Computed values

When Ti substituting for Nb in NbIr (P4/mmm) (1 in 16) is calculated with optB88-vdW (remark: doubtful: it includes the strain energy of another functional's geometry), the ΔE_sub is -0.48 eV.
We ran vdW-DF3-opt2 on bcc elemental tantalum and found that its average volume per atom is 17.9 Å³/atom. In experiments on it, the volume is 18.06 Å³/atom (diffraction).
We ran SOGGA on the (010) face of orthorhombic Ti6WIr5 (Cmmm, No. 65) (d_slab = 12.9 Å) and found that its vacuum work function is 4.49 eV.
We ran PBEsol on monoclinic Hf2CoAu (P2_1/m, No. 11) and found that its D(E) averaged from about 0.2 eV below to about 0.2 eV above E_F is 0.574 states/eV per atom, its Voigt–Reuss–Hill shear modulus is 44.93 GPa, its Young's modulus E in the Hill approximation is 123.1 GPa, its Poisson's ratio (Hill) is 0.370, its isotropic aggregate V_P is 3.862 km s⁻¹ and its aggregate shear-wave velocity V_S is 1.755 km s⁻¹.